orthorhombic La$_2$CoPtGe$_4$(110) surface in No. 38, 6.1 Å film; DFT-HSE06; DOS within ~0.2 eV of E$_F$ 0.300 states/eV per atom
tetragonal CaHfIr in No. 129, Ta substitutional on Hf (TaHf), 1 in 8; HSE03; DOS within ~0.4 eV of E$_F$ 0.783 states/eV per atom
PtAg in Pmmn; DFT-r2SCAN (remark: doubtful); volume 16.2 Å^3/atom
rhombohedral Cs$_3$Ag$_3$P$_2$ in No. 166, Mg substitutional on Ag (MgAg), 1 in 12; r²SCAN+D4; calculated largest gap near E$_F$ 1.645 eV; calculated HOMO-LUMO energy gap ΔE$_{HL}$ 0.000 eV
tetragonal Pb$_2$SeTe in No. 129, neutral Te on the Se site (TeSe), 32-atom cell; DFT-HSE06; calculated largest gap near E$_F$ 0.758 eV; calculated HOMO-LUMO energy gap ΔE$_{HL}$ 0.758 eV; vs lab value: undoped PbSe0.5Te0.5 (alloy, Fm-3m): band gap 0.3 eV (300 K, optical gap)
SrAu6Ge in R-3m, (11-20) surface, 10.3 Å film; HISS; electron work function 4.59 eV
BaPtZn3 in I4mm, (100) surface, 6.6 Å film; DFT (LDA); calculated energy band gap 0.00 eV
cubic IrRhIn$_2$(110) surface in No. 225, 6.8 Å film; DFT-HSE06; calculated energy band gap 0.00 eV
InTe, 2D sheet; DFT-HSE06; ionisation energy 5.76 eV
triclinic La$_3$NiInSbS$_6$ in No. 1, middle pair; DFT-r2SCAN (remark: not the ground state; doubtful: the reference from which the result counts may be unsound); pairwise interaction energy ΔE$_{int}$ (positive = repulsive) -2.447 eV
orthorhombic SnSi$_5$C$_6$ in No. 25, Ga substitutional on Sn (GaSn), 1 in 6; DFT-HSE06; calculated largest gap near E$_F$ 1.391 eV; calculated HOMO-LUMO energy gap ΔE$_{HL}$ 0.000 eV
monoclinic Mg$_2$VBr$_6$ in No. 12, 2D sheet, 2 layers; rev-vdW-DF2; net magnetic moment μ 0.33 μB per atom
monoclinic In$_2$GaAl$_5$N$_8$ in No. 8, Y substitutional on In (YIn) (site 1 of 2), 1 in 4; DFT-PBEsol; calculated largest gap near E$_F$ 2.116 eV; calculated HOMO-LUMO energy gap ΔE$_{HL}$ 2.116 eV
Sn2Cd2S2TeSe in Pmm2; DFT-r2SCAN; ρ$_{calc}$ 6.009 g/cm3; average nearest-neighbour interatomic distance 2.801 angstrom; average distance between Se and its 6 nearest neighbours 2.981 angstrom; average distance between Te and its 6 nearest neighbours 3.023 angstrom
orthorhombic ScIn$_2$N$_3$(010) surface in No. 71, 9.3 Å film; SCAN+rVV10 (remark: doubtful: it includes the strain energy of another functional's geometry); E$_{surf}$ 1.18 J/m^2
tetragonal Cd$_3$Zn$_3$S$_4$Se$_2$ in No. 115, P substitutional on Se (PSe), 1 in 4; DFT (LDA) (remark: doubtful); total spin moment m$_s$ of the cell 0.000 μ_B; highest spin magnetic moment among all atomic sites 0.000 μ_B
monoclinic Sc$_6$HfTi$_3$N$_8$ in No. 8; DFT-PBEsol; formation enthalpy -1.80 eV/atom
rhombohedral FeCo$_4$Ga$_3$ in No. 166, neutral Fe vacancy (VFe), 32-atom cell; DFT-PBEsol; average outward displacement of the defect's nearest neighbors 0.018 angstrom; maximum displacement of a host atom from its unrelaxed position 0.045 angstrom
Mn$_2$AlO$_6$, (10$\bar{1}$0) thin film, about 8 Å thick (on the ordered crystal's own axes), with Zn for the outermost Mn; DFT-PBEsol; net magnetic moment μ 0.00 μB per atom
cubic PdAgZnIn(110) surface in No. 216, 6.8 Å film; DFT-PBEsol; electron work function 4.52 eV
FeIrB, (100) thin film, about 8 Å thick (on the ordered crystal's own axes), with Ru for the outermost Fe; DFT-PBEsol; net magnetic moment μ 0.71 μB per atom
tetragonal KIn$_2$ClBr$_2$(110) surface in No. 139, 12.9 Å film; DFT-r2SCAN; E$_{surf}$ 0.03 J/m^2
hexagonal ScHfPd$_6$ in No. 194, La substitutional on Sc (LaSc), 1 in 4; PET-OMat-S (machine-learned potential); ΔE$_{sub}$ 0.66 eV
monoclinic Ba$_2$In$_2$O$_5$(001) surface in No. 12, 17.8 Å film; DFT-HSE06; calculated minimum direct energy gap 2.517 eV; vs lab value: Ba2In2O5 (Ima2): optical gap 2.94 eV (at an unstated temperature, by diffuse reflectance spectroscopy, on a polycrystal)